DFT results

GeSbSe<sub>3</sub> in R3m by r²SCAN+rVV10 (remark: without LO-TO splitting) → highest-frequency Γ mode without LO–TO splitting 238 cm-1
Y2RuNiZn in Imm2, -1% biaxial strain in the (001) plane by r2SCAN (remark: without LO-TO splitting) → highest-frequency Γ mode without LO–TO splitting 204 cm-1
KGeP in R3m by SG4 (remark: without LO-TO splitting) → highest-frequency Γ mode without LO–TO splitting 356 cm-1
c-BP by GFN1-xTB (tight binding) (remark: without LO-TO splitting) → highest-frequency Γ mode without LO–TO splitting 783 cm-1 [measured: highest zone-centre phonon = 794 cm⁻¹ (zinc blende, 300 K, Raman scattering)]